h-MgO, at 16 GPa by DFT (LDA) => calculated minimum direct band gap 3.960 eV [experiment: MgO (Fm-3m) at ambient pressure: band gap = 7.8 eV]
bcc Ta, -1% biaxial strain in the (001) plane by CHGNet 0.3.0 (machine-learned potential) => strain energy per atom 1.280 meV/atom, avg. in-plane stress (+ = tension) -1.139 GPa
I2 Mg1 [R-3m, #166], +1.5% biaxial strain in the (0001) plane by PET-OMat-S+D3(BJ) (machine-learned potential) => lowest optical-branch frequency at the BZ center (negative for an imaginary mode) 62.79 cm⁻¹
PtNi6CuAl8 [Pmmm] by DFT-PBEsol (remark: doubtful: it includes the strain energy of another functional's geometry) => formation energy per atom -0.65 eV atom⁻¹
Ti2CdPb [Pmmm] by DFT-PBEsol => V/N 18.9 Å^3/atom
cubic CsPbBr3 [Pm-3m, #221], +1.8% shear strain between [001] and [110] by DFT-PBEsol (remark: without LO-TO splitting) => top zone-centre optical mode 93 cm⁻¹
As1 Ga3 P1 Sb1 [Imm2, #44], -1.2% uniaxial strain along [001] by PBE+D3 => CBM effective mass 0.05 m0
ZrPdSn [F-43m], -1.5% biaxial strain in the (111) plane by DFT-PBE => strain energy per atom 6.969 meV/atom, avg. in-plane stress (+ = tension) -3.488 GPa
rock-salt HfC, +1.5% uniaxial strain along [001] by SevenNet-l3i5 (machine-learned potential) => strain energy per atom 3.797 meV/atom, tension-positive uniaxial stress 6.303 GPa
L12-ordered Fe3Pd, at 3 GPa by DFT-r2SCAN => N(E) within ~0.2 eV of EF 0.855 states/eV per atom, avg. Fermi velocity vF 3.124 10⁵ m/s, spin polarisation in the vicinity of the Fermi level -72.70 %, highest spin moment of any atom 3.189 Bohr magnetons
As1 Ga8 P7 [R3, #146], -2% biaxial strain in the (0001) plane by DFT-PBEsol => V/N 18.1 Å^3/atom
I1 Ni8 P1 [P-4, #81] by PET-OMat-S (machine-learned potential) (remark: without LO-TO splitting) => top zone-centre optical mode 438 cm⁻¹
PtSiCSn [R3m] by r2SCAN+rVV10 => calculated Eg 0.00 eV
Ca1 O6 Pb1 Sn1 Zr1 [F-43m, #216] by DFT-r2SCAN => calculated Eg 3.70 eV
delta3-MoN, -2% biaxial strain in the (0001) plane by DFT-PBEsol => a 5.566 Å, unit-cell parameter c 5.687 Å, ρ_calc 9.573 g/cm^3, average nearest-neighbor distance ⟨dNN⟩ 2.122 Å, shortest Mo–neighbor distance in the first coordination shell 2.109 Å, distance from molybdenum to the furthest atom in its first coordination sphere 2.184 Å [experiment: unstrained MoN (hexagonal): density = 9.2 g/cm³ (298 K); unstrained MoN (hexagonal, P63mc): a = 5.725, c = 5.608 Å (superstructure cell with doubled axes)]
Hf1 Nb1 O6 Sr2 [P4/mmm, #123] by SevenNet-0 (machine-learned potential) => B0 161 GPa
Pb6 S5 Se1 [P-3m1, #164] by DFT (LDA) (remark: without LO-TO splitting) => top zone-centre optical mode 235 cm⁻¹
rhodochrosite (MnCO3) [R-3c], -1.5% biaxial strain in the (10-10) plane, other dimensions held by DFT-PBE => magnetic moment per atom 0.00 Bohr magnetons per atom
S4 Se2 Ti1 Zr2 [P-3m1, #164] by PBE+D3(BJ) => calculated Eg 0.00 eV
Pd3Ni5 [Pm], +2.4% biaxial strain in the (001) plane by SevenNet-0 (machine-learned potential) => V/N 13.1 Å^3/atom
Sc2H3P3O9 [P63/m], +1.2% biaxial strain in the (0001) plane by SevenNet-0 (machine-learned potential) => strain energy per atom 0.631 meV/atom, avg. in-plane stress (+ = tension) 0.550 GPa
In4 S1 Se2 Te1 [P3m1, #156] by SevenNet-l3i5+D3(BJ) (machine-learned potential) => lowest optical-branch frequency at the BZ center (negative for an imaginary mode) 17.00 cm⁻¹
F1 H6 Na1 O6 S1 [R3, #146] by SevenNet-0 (machine-learned potential) => formation energy per atom -1.16 eV atom⁻¹
As3 Ga5 Sb2 [R3m, #160], +1% biaxial strain in the (0001) plane by DFT-PBEsol => calculated Eg 0.00 eV [experiment: GaAs0.6Sb0.4 (alloy, F-43m): band gap = 0.95 eV (298 K, E0 transition; flash-evaporated films and bulk samples, optical measurement)]
Al1 Ga1 Sb2 [P-4m2, #115] by LDA (VWN) => calculated Eg 0.46 eV
Fe2 Ni1 [I4/mmm, #139] by DFT-r2SCAN => N(E) within ~0.2 eV of EF 0.639 states/eV per atom, avg. Fermi velocity vF 4.522 10⁵ m/s, spin polarisation in the vicinity of the Fermi level -59.56 %, highest spin moment of any atom 2.773 Bohr magnetons
S3 Se1 Ti2 [P3m1, #156] by DFT-PBE (remark: doubtful: it includes the strain energy of another functional's geometry) => formation energy per atom -1.30 eV atom⁻¹
As5 Ga2 In3 [Cm, #8], -3% biaxial strain in the (100) plane, other dimensions held by MACE-MPA-0+D3(BJ) (machine-learned potential) => strain energy per atom 22.00 meV/atom, avg. in-plane stress (+ = tension) -4.767 GPa
Co1 Rh1 [Pm-3m, #221] by DFT-PBEsol => N(E) within ~0.2 eV of EF 1.525 states/eV per atom, avg. Fermi velocity vF 2.969 10⁵ m/s, spin polarisation in the vicinity of the Fermi level -73.11 %, highest spin moment of any atom 2.148 Bohr magnetons
L12 Ni3Al by DFT-PBE => a 3.566 Å, ρ_calc 7.436 g/cm^3, average nearest-neighbor distance ⟨dNN⟩ 2.522 Å [experiment: a = 3.589 Å (L1_2, 298 K), density = 7.5 g/cm³]
Ag1 K5 Se3 [P-62m, #189] by rSCAN => calculated minimum direct band gap 1.478 eV
La1 Lu1 Te6, freestanding sheet, +1.5% biaxial strain in its plane by vdW-DF-C09 (remark: doubtful) => N(E) within ~0.2 eV of EF 0.310 states/eV per atom